Computed values

PBE predicts that alpha-MoSi2 in I4/mmm (-1.2% uniaxial strain along [001]) has a volume of 13.5 Å³ per atom. In experiments on unstrained MoSi2 (I4/mmm), the volume is 13.42 Å³/atom (diffraction).
PBE predicts that B2 CuZn has a volume of 12.9 Å³ per atom. Measurements on it find a volume of 12.77 Å³/atom (diffraction).
PET-OMAD-S+D3(BJ) (machine-learned potential) predicts that diantimony tritelluride (Sb2Te3) in #166 has a volume of 29.6 Å³ per atom. Experiment gives it a volume of 31.97 Å³/atom (302 K, diffraction).
PET-OMAD-S (machine-learned potential) predicts that Mo2RuCuAl8 in Pmm2 (-1% biaxial strain in the (001) plane) has a volume of 17.3 Å³ per atom.